DFT results

Calculations on NiCu3Al6 (space group P3m1) with DFT-r2SCAN yield a V/N of 14.2 Å³/atom. With MS2, we obtain for Sc4As2PSe (space group P4/mmm) a V/N of 19.9 Å³/atom. Calculations on hexagonal Ti2Ge (space group P-62m, No. 189) with DFT-PBEsol yield a V/N of 15.9 Å³/atom. Calculations on orthorhombic Al2GaRhSc3Ge2 (space group Amm2, No. 38) with SevenNet-0 (machine-learned potential) yield a V/N of 17.5 Å³/atom. With PET-OMat-S (machine-learned potential), we obtain for monoclinic In5Zn2Zr2Hf2 (space group Pm, No. 6) a V/N of 21.0 Å³/atom. With SevenNet-l3i5 (machine-learned potential), we obtain for orthorhombic Al4PtNiCo10 (space group Imm2, No. 44) a V/N of 11.7 Å³/atom. Calculations on tetragonal Cs2TeCl4Br2 (space group I4/mmm, No. 139) with DFT-r2SCAN yield a V/N of 34.5 Å³/atom. Calculations on MoRh2Cu (space group I4/mmm) with r²SCAN+rVV10 yield a V/N of 13.5 Å³/atom. With PET-MAD-S 1.6 (machine-learned potential), we obtain for orthorhombic CdMg2CaTeSe3 (space group Immm, No. 71) a V/N of 24.3 Å³/atom. Calculations on NbSn3S8 (space group C2/m) with optB88-vdW yield a V/N of 23.0 Å³/atom. Calculations on CoNi3 (space group Imm2) with PET-OMat-S (machine-learned potential) yield a V/N of 10.8 Å³/atom. Calculations on tetragonal WSiO4 (space group I41md, No. 109) with DFT-r2SCAN yield a V/N of 9.5 Å³/atom. Calculations on HfTi3CN2 (space group P1) with PET-OMAD-S (machine-learned potential) yield a V/N of 11.4 Å³/atom. Calculations on tetragonal AuAgRh2Ba4N2 (space group I4/mmm, No. 139) with DFT-PBEsol yield a V/N of 24.1 Å³/atom. With r²SCAN+D3(BJ)-ATM+SOC, we obtain for trigonal RuV2 (space group P-3m1, No. 164) a V/N of 13.1 Å³/atom. With DFT-r2SCAN, we obtain for tetragonal Pt4RuW5 (space group P4/mmm, No. 123) a V/N of 15.2 Å³/atom. Calculations on monoclinic Pt4Y5 (space group C2/m, No. 12) with PET-OMAD-S (machine-learned potential) yield a V/N of 23.4 Å³/atom. With DFT-PBEsol, we obtain for orthorhombic Ni4Ru (space group Immm, No. 71) a V/N of 11.0 Å³/atom. With HSE06+D3, we obtain for TeAsCl (space group Cmc21) a V/N of 26.9 Å³/atom. With PET-OMat-S (machine-learned potential), we obtain for orthorhombic Pt3Ta (space group Pmmn, No. 59) a V/N of 15.9 Å³/atom. In experiments on it, the volume is 15.39 Å³/atom (diffraction). With DFT-PBEsol, we obtain for TiAg2F8 (space group P-3m1) a V/N of 13.9 Å³/atom. Calculations on orthorhombic Mg2Cd3S4Se (space group Imm2, No. 44) with DFT-PBEsol yield a V/N of 19.5 Å³/atom. Calculations on tetragonal KN3 (space group I4/mcm) with DFT-HSE06 yield a V/N of 17.0 Å³/atom. In the lab, it shows a volume of 16.62 Å³/atom (diffraction). With DFT-PBEsol, we obtain for tetragonal Mn6SiGeC2 (space group I-42m, No. 121) (remark: doubtful) a V/N of 10.4 Å³/atom. With DFT-r2SCAN, we obtain for tetragonal B2AsP (space group P-4m2, No. 115) a V/N of 12.6 Å³/atom. Calculations on rhombohedral potassium lanthanum sulfide (space group R-3m, No. 166) with DFT-HSE06 yield a V/N of 29.2 Å³/atom. Experiment gives KLaS2 (R-3m) a volume of 28.79 Å³/atom (300 K, diffraction). With DFT-PBEsol, we obtain for monoclinic alumina (space group C2/c, No. 15) a V/N of 11.7 Å³/atom. Measurements on Al2O3 (R-3c) find a volume of 8.50 Å³/atom (diffraction). Calculations on ScRhCoSi2 (space group I-4m2) with PET-OMat-S (machine-learned potential) yield a V/N of 14.7 Å³/atom. With DFT-r2SCAN, we obtain for double perovskite SFRO (space group I4/m, No. 87) (remark: doubtful) a V/N of 12.2 Å³/atom. Calculations on Ni10InSn5 (space group Immm) with DFT-r2SCAN yield a V/N of 14.0 Å³/atom. With SevenNet-0 (machine-learned potential), we obtain for trigonal Ru2CaS6 (space group P-31m, No. 162) a V/N of 18.9 Å³/atom. Calculations on tetragonal Ni4Ir2TiHfGe4 (space group I4mm, No. 107) with r²SCAN+rVV10 yield a V/N of 13.8 Å³/atom.